Simulation summary

## Ag₃CuY₄Te₈ in P4̄, on the lattice of Ag3CuIn4Te8
HSE results
theoretical band gap: 2.11 eV

## LiH3NBr in P21
HSE06+D3 results
theoretical band gap: 5.84 eV

## TFE in P2₁/c, at 4 GPa
DD-PBE0 results
theoretical band gap: 9.70 eV

## BaSbO₃ in C2/m
HSE results
remark: doubtful: the k-points may have missed a band edge, or a crossing of bands
theoretical band gap: 1.55 eV
experiment: BaSbO3 (breathing-distorted cubic perovskite, Fm-3m): smallest direct gap = 2.54 eV (powder, 300 K, diffuse reflectance spectroscopy)

## L12 Fe3Ga in Pm-3m, +0.75% uniaxial strain along [111]
HSE results
theoretical band gap: 0.00 eV

## Au₄Cu₃ in I4/mmm
HISS results
remark: doubtful: it relaxed to a cell whose proportions differ from the given one's by over 8%
theoretical band gap: 0.00 eV

## LaTiO3 in Imma, on the lattice of LaGaO3
r²SCAN results
theoretical band gap: 0.00 eV
experiment: unstrained LaTiO3 (Pnma): band gap = 0.2 eV (300 K, optical conductivity)

## CoPd₃ in P6₃/mmc
TASK results
theoretical band gap: 0.00 eV

## Hf₆CuTe₂ in P6̄2m
r2SCAN+SOC results
theoretical band gap: 0.00 eV

## NaCl-type potassium bromide
evGW0@r2SCAN results
theoretical band gap: 7.74 eV
experiment: band gap = 7.4 eV

## SrGe2Se3 in Immm
r²SCAN results
theoretical band gap: 1.02 eV

## ZrTi2C3 in Immm
optB88-vdW results
theoretical band gap: 0.00 eV

## BiS2 in C2/m, on the lattice of SbS2
HSE06+D3 results
theoretical band gap: 1.45 eV
experiment: BiS2 (monoclinic high-pressure phase, C2/m): band gap = 1.1 eV (powder, UV-Vis-NIR spectroscopy)

## Ru3CoCu6Al2 in Cm
r2SCAN+rVV10 results
theoretical band gap: 0.00 eV

## NbPd in P4/nmm
HISS results
theoretical band gap: 0.00 eV

## Be2Zn3S3Te2 in R3m
HSE results
theoretical band gap: 1.50 eV